Crystal & Symmetry & Case & Functional & Remark & Theoretical energy band gap [eV] & experiment \\
\hline
tetragonal Mg$_{2}$CdZnS$_{4}$ & No. 115 & - & vdW-DF-cx & - & 2.3 & - \\
monoclinic Mg$_{2}$ZnCdSe$_{4}$ & No. 8 & under biaxial strain of +3% in the (010) plane, other dimensions fixed & DFT-HSE06 & - & 2.3 & - \\
trigonal AgAlSe$_{2}$ & No. 156 & - & DD-RSH-CAM & - & 1.9 & AgAlSe2 (I-42d): band gap = 2.55 eV \\
Pb2SSe & I41/amd & at 2 GPa & DFT-PBEsol & doubtful: the gap is so narrow that the bands may be crossed or inverted & 0.0 & PbS0.5Se0.5 (alloy, Fm-3m) at ambient pressure: band gap = 0.33 eV (300 K) \\
monoclinic Pt$_{2}$SiGe$_{2}$ & No. 8 & - & BLYP & - & 0.0 & - \\
tetragonal SrPd$_{2}$Sn$_{2}$ & No. 139 & - & TM & - & 0.0 & - \\
tetragonal ScAgCr$_{2}$O$_{8}$ & No. 119 & at p = 7.5 GPa & DFT-HSE06 & - & 1.7 & - \\
Bi1 Fr1 N2 & Fd-3m, No. 227 & in the FrNbN2 lattice & DFT-HSE06 & - & 0.2 & - \\
tetragonal Ti$_{2}$AgH$_{2}$ & No. 139 & - & PBEsol+DMFT & - & 0.0 & - \\
Al2SeS & Pmn21 & - & DFT-HSE06 & - & 2.5 & - \\
defect chalcopyrite MnGa$_{2}$S$_{4}$ & - & - & PBEsol+DMFT & - & 2.8 & band gap = 3.75 eV (single crystal, along c, spectroscopic ellipsometry) \\
La2AlSi & Pmc21 & - & DFT-r2SCAN & - & 0.0 & - \\
monoclinic BiSeBr & No. 11 & constrained to the BiTeBr lattice & rMGGAC & - & 2.0 & unstrained BiSeBr (Pnma): optical gap = 1.5 eV (light polarised E parallel to c) \\
NaNbO3 & R3c & - & LAK & - & 3.5 & NaNbO3 (Pbcm): optical gap = 3.5 eV (at an unstated temperature, by electron energy-loss spectroscopy, on a polycrystal) \\
tetragonal La$_{2}$MgZnN & No. 123 & at p = 4.5 GPa & HISS & - & 0.0 & - \\
rhombohedral Al$_{7}$N$_{2}$P$_{5}$ & No. 160 & - & HISS & - & 1.5 & - \\
cubic antiperovskite AuCa$_3$N & - & -1.2% uniaxial strain parallel to [001] & optB88-vdW & - & 0.0 & - \\
tetragonal MgTl$_{2}$SiSe$_{4}$ & No. 121 & (001) biaxial strain, ε = +1% & DFT (LDA) & - & 0.3 & - \\
rhombohedral SrZrN$_{2}$ & No. 166 & - & DFT-HSE06 & - & 1.2 & - \\
AlSb & - & - & DFT-HSE06 & - & 1.8 & band gap = 1.6 eV (300 K) \\
tetragonal BaAgO$_{2}$ & No. 123 & - & LAK & - & 0.0 & - \\
RbLiS & F-43m & - & DFT-PBEsol & - & 2.3 & - \\
tetragonal ZnTl$_{2}$SnP$_{4}$ & No. 121 & - & DFT-HSE06 & - & 0.6 & - \\
cubic K$_{2}$LiGaF$_{6}$ & No. 225 & - & PBEsol+SOC & - & 6.4 & - \\
stannite-type Cu$_{2}$CdGeTe$_{4}$ & - & - & GW (G₀W₀@HSE06) & - & 0.6 & - \\
rhombohedral CdLa$_{2}$PbO$_{6}$ & No. 146 & - & DFT-HSE06 & - & 2.8 & - \\
Cs2ZnSn & Cmcm & - & SCAN & - & 0.9 & - \\
hexagonal NbRu$_{2}$ & No. 194 & constrained to the MoRu$_{2}$ lattice & DFT-r2SCAN & - & 0.0 & - \\
monoclinic Ge$_{3}$S$_{5}$Se & No. 8 & - & HISS+SOC & - & 1.2 & - \\
Si & C2/m & at 0.5 GPa & SCC-DFTB (tight binding) & - & 1.2 & Si (Fd-3m) at ambient pressure: band gap = 1.09 eV (300 K, thermal gap) \\
HfZrSiGeO8 & I-4m2 & - & DSH & - & 8.2 & - \\
tetragonal LiHg$_{2}$TlSe$_{4}$ & No. 121 & - & DFT-HSE06 & - & 0.8 & - \\